Computed values

cubic Cu3Li (space group Pm-3m, #221)
functional: WC
compression modulus: 114 GPa

beta-indium monoselenide
functional: DFT-LDA
remark: without LO-TO splitting
ω_max(Γ): 236 cm⁻¹
experimental value: highest zone-centre phonon 227 cm⁻¹ (micro-Raman at room temperature)

Cu4Zn2SiGeSe6Te2 (space group Pm), +1.8% shear strain between [010] and [100]
functional: r2SCAN meta-GGA
E_strain: 0.771 meV per atom
shear stress τ: 0.609 GPa

trigonal BiBr6CsSr (space group P-31c, #163)
functional: DFT (PBEsol)
enthalpy of formation: -1.60 eV per atom

tetragonal Ag3Al3Co2 (space group P4/mmm, #123), under an applied pressure of 5 GPa
functional: SCAN+rVV10
average DOS within approximately ±0.2 eV of the Fermi level: 0.331 states/eV per atom
spin polarization ratio near the Fermi energy: -11.81 %
max. atomic spin moment m_s: 1.181 Bohr magnetons

monoclinic NbS3SeSn (space group Pm, #6)
functional: r2SCAN+rVV10
volume per atom: 23.0 Å^3/atom

hexagonal GeTiV (space group P-62m, #189), in the TiCoGe lattice
functional: DFT (PBEsol)
average DOS within approximately ±0.2 eV of the Fermi level: 1.064 states/eV per atom

CaIn2Te4 (space group I422)
functional: DFT (PBEsol)
Hill shear modulus: 12.93 GPa
VRH Young's modulus: 33.77 GPa
elastic stiffness constant C11: 35.32 GPa
elastic stiffness constant C12: 27.90 GPa
elastic stiffness constant C13: 16.40 GPa

pyrochlore-type indium disilicate, +1.8% shear, axes [001] and [110]
functional: DFT (PBEsol)
electron band mass: 0.27 m0

Fe2CoB2 (space group Immm), at 10 GPa
functional: DFT-LDA
average DOS within approximately ±0.2 eV of the Fermi level: 0.832 states/eV per atom
spin polarization ratio near the Fermi energy: -27.89 %
max. atomic spin moment m_s: 1.401 Bohr magnetons

trigonal CdHgMgS3 (space group P3m1, #156)
functional: r2SCAN meta-GGA
harmonic average of the effective mass of holes over crystal directions: 0.425 m0

trigonal AlAs2Ga2N (space group P-3m1, #164), in the In2AlNAs2 lattice
functional: r2SCAN+D3(BJ)
calculated E_gap: 0.00 eV

SrZrTi2O7 (space group C2)
functional: optB86b-vdW
calculated E_gap: 3.95 eV

rhombohedral AlN2Sc (space group R-3m, #166)
functional: r2SCAN meta-GGA
D_calc: 4.213 g/cm^3
⟨d_NN⟩: 2.116 Å
a: 3.040 Å
length of lattice vector c: 14.77 Å
avg. NN distance at the Al site (6 neighbors): 2.086 Å

trigonal As2CaMn2 (space group P-3m1, #164)
functional: N12
remark: not the ground state
net spin moment: 0.75 μB per atom

tetragonal CdPbSeTe (space group P4/nmm, #129)
functional: DFT (PBEsol)
remark: doubtful
n(589 nm): 5.192

monoclinic C3Ge12Sn (space group Pm, #6)
functional: r2SCAN meta-GGA
D_calc: 5.592 g/cm^3
⟨d_NN⟩: 2.174 Å
a: 6.570 Å
cell parameter along the b axis: 3.770 Å
length of lattice vector c: 12.48 Å
β angle of the conventional unit cell: 99.72 degrees

Ga7P2N2Sb3 (space group R3m)
functional: r2SCAN meta-GGA
enthalpy of formation: -0.05 eV per atom

hexagonal Al2BaFe2O7 (space group P63/m, #176), under an applied pressure of 4.5 GPa
functional: HSE06 hybrid DFT
calculated E_gap: 3.29 eV

trigonal Bi2P2Ti3Zr (space group P-3m1, #164), P3m1 configuration, 4% heteroatomic pairs
functional: DFT (PBEsol)
compression modulus: 115 GPa

rhombohedral F6FeNi (space group R-3, #148)
functional: MS-PBEl
average DOS within approximately ±0.2 eV of the Fermi level: 0.178 states/eV per atom
spin polarization ratio near the Fermi energy: 100 %
max. atomic spin moment m_s: 3.958 Bohr magnetons

tetragonal PbTe4Zn3 (space group I-42m, #121)
functional: r2SCAN meta-GGA
remark: without LO-TO splitting
ω_max(Γ): 179 cm⁻¹

monoclinic Cu2GeS2Te2Zn (space group C2, #5), (001)-plane biaxial strain: +2.4%, cell clamped out of plane
functional: DFT-LDA
remark: doubtful: the gap is so narrow that the bands may be crossed or inverted
calculated minimum vertical band gap: 0.026 eV

Ca2PdAu3In2 (space group P3m1)
functional: MACE-MPA-0 (machine-learned potential)
volume per atom: 22.5 Å^3/atom